PBE run on cubic aluminum arsenide, (1 1 0) facet, 14.2 Å thin film finished: theoretical minimum vertical band gap = 1.418 eV; vs experiment: bulk AlAs (F-43m): smallest direct gap = 3.0 eV (300 K)
LDA run on Bi2Sb2Se3Te3 (No. 12), (0 1 0) facet, 6.3 Å thin film finished: IP = 4.74 eV
SevenNet-l3i5 (machine-learned potential) run on Zn3Al2SnO8 (Cm), Pb substituting for Al (site 2 of 2), 1 in 4 finished: ΔE_sub = 6.64 eV
PBE+D3(BJ) run on NbWSe2Te2 (No. 156), neutral Nb on the W site (Nb_W), 24 atoms per supercell (remark: doubtful) finished: DOS within ~0.4 eV of E_F = 0.594 states/eV per atom
HSE06@PBE run on hexagonal La2O3 (P-3m1), (10-11) surface, 11.8 Å film finished: IP = 3.14 eV
optB88-vdW run on TiPdSi2 (No. 26), (0 1 0) facet, 4.8 Å thin film finished: IP = 4.81 eV
PBE run on orthorhombic palladium monogermanide finished: volume = 16.6 Å³/atom; vs experiment: volume = 15.75 Å³/atom (diffraction)
PBEsol run on MnP-type platinum monogermanide (No. 62), (0 0 1) facet, 6.1 Å thin film finished: average nearest-neighbor distance = 2.499 Å, slab thickness between the outermost nuclei = 5.156 Å, min. internuclear distance = 2.470 Å
PW91 run on Si4C3Ge (No. 6) finished: DOS within ~0.4 eV of E_F = 0.126 states/eV per atom
PBE run on GeSiO4 (No. 18), neutral vacancy on the Si sublattice (V_Si), 24 atoms per supercell finished: total spin magnetic moment of the cell = 4 Bohr magnetons, largest atomic spin magnetic moment = 0.477 Bohr magnetons
revPBE run on InAl2P3 (Imm2), neutral P vacancy (next to 2 Al and 2 In), 30-atom cell finished: total spin magnetic moment of the cell = 1 Bohr magnetons, largest atomic spin magnetic moment = 0.059 Bohr magnetons
HSEsol run on α-thorium silicate finished: theoretical bandgap = 6.83 eV